Simulation summary

Experiment gives MgO6V2 (C2/m) a formation enthalpy of -526.19 kcal/mol, or -2.5353 eV/atom (298 K). HSE06 hybrid DFT gives columbite-type MgO6V2 a formation energy from the elements of -2.48 eV per atom.

r2SCAN meta-GGA predicts that AsBr6KRb2 (#225) has a formation energy from the elements of -1.36 eV per atom.

r2SCAN+rVV10 predicts that Pb9TiO11 (lead titanium oxide) (#75) has a formation energy from the elements of -1.52 eV per atom.

Measurements on S (monoclinic, P21/c) find a formation enthalpy of 0.3 kJ/mol (relative to orthorhombic S). r2SCAN+rVV10 predicts that S (R-3) has a formation energy from the elements of 0.04 eV per atom.

r2SCAN meta-GGA predicts that Mn2AlSi (manganese aluminum silicide) (#139) has a formation energy from the elements of -0.31 eV per atom.

r2SCAN meta-GGA predicts that KGdZn2Ge2 (potassium gadolinium zinc germanide) (#194) has a formation energy from the elements of -0.43 eV per atom.

r2SCAN meta-GGA gives LiCaAs (lithium calcium arsenide) (#62) a formation energy from the elements of -1.23 eV per atom.

r2SCAN meta-GGA gives BNb2S (#194) a formation energy from the elements of -1.02 eV per atom.

As measured, FeSO4 (Cmcm) has a formation enthalpy of -928.85 kJ/mol, or -1.6045 eV/atom (298 K). r2SCAN+U+rVV10 predicts that alpha-FeSO4 (Cmcm) has a formation energy from the elements of -1.63 eV per atom.

In experiments on CeSb (Fm-3m), the formation enthalpy is -252 kJ/mol (calorimetry). r2SCAN meta-GGA predicts that rock-salt CeSb has a formation energy from the elements of -1.41 eV per atom.

r2SCAN meta-GGA predicts that CaCu2O4 (calcium copper oxide) (#88) has a formation energy from the elements of -1.50 eV per atom.

r2SCAN meta-GGA gives GeSbZr (#129) a formation energy from the elements of -0.65 eV per atom.

r2SCAN meta-GGA gives CoMnN2 (cobalt manganese nitride) (#166) a formation energy from the elements of -0.15 eV per atom.

When ZrSi (Pnma) is measured, the formation enthalpy is -35.3 kcal/mol (B27, 298 K). r2SCAN meta-GGA predicts that α-ZrSi (Pnma) has a formation energy from the elements of -0.98 eV per atom.

r2SCAN meta-GGA predicts that NbMo2O6 (niobium molybdenum oxide) (#136) has a formation energy from the elements of -2.30 eV per atom.

r2SCAN meta-GGA gives Bi6O12Sb (#148) a formation energy from the elements of -1.28 eV per atom.

r2SCAN meta-GGA predicts that Ga2GeN4Zn (#121) has a formation energy from the elements of -0.49 eV per atom.

r2SCAN+rVV10 gives Sn5Se6 (tin selenide) (#12) a formation energy from the elements of -0.42 eV per atom.

r2SCAN+rVV10 predicts that AgIn3Sb2Te2 (#115) has a formation energy from the elements of -0.26 eV per atom.

r2SCAN+rVV10 predicts that Mg2Cd2Te3Se (Cm) has a formation energy from the elements of -0.85 eV per atom.

Measurements on As2Te3 (C2/m) find a formation enthalpy of -38 kJ/mol. r2SCAN+rVV10 predicts that rhombohedral As2Te3 has a formation energy from the elements of 0.01 eV per atom.

r2SCAN meta-GGA predicts that Br3K5O2Rb2 (#139) has a formation energy from the elements of -1.59 eV per atom.

r2SCAN meta-GGA gives LaIrGe3 (lanthanum iridium germanide) (#107) a formation energy from the elements of -0.78 eV per atom.

HSE06 hybrid DFT predicts that BaLa2O4 (barium lanthanum oxide) (#227) has a formation energy from the elements of -3.25 eV per atom.

r2SCAN meta-GGA gives orthorhombic Bi2O5Si (#36) a formation energy from the elements of -1.98 eV per atom.

r2SCAN+rVV10 gives Hg3Bi4Sb2 (mercury bismuth antimonide) (#164) a formation energy from the elements of 0.03 eV per atom.

r2SCAN meta-GGA predicts that Fe3IrSi4 (iron iridium silicide) (#146) has a formation energy from the elements of -0.36 eV per atom.

r2SCAN meta-GGA gives Cu4ZrSe4 (copper zirconium selenide) (#215) a formation energy from the elements of -0.59 eV per atom.

r2SCAN meta-GGA predicts that Ba3(BO3)2 (R-3c) has a formation energy from the elements of -3.02 eV per atom.

r2SCAN+rVV10 gives ZnGaAlTe4 (zinc gallium aluminum telluride) (#82) a formation energy from the elements of -0.50 eV per atom.

r2SCAN meta-GGA predicts that BaPt2As2 (barium platinum arsenide) (#139) has a formation energy from the elements of -0.86 eV per atom.

r2SCAN+rVV10 predicts that SrP (P-62m) has a formation energy from the elements of -1.25 eV per atom.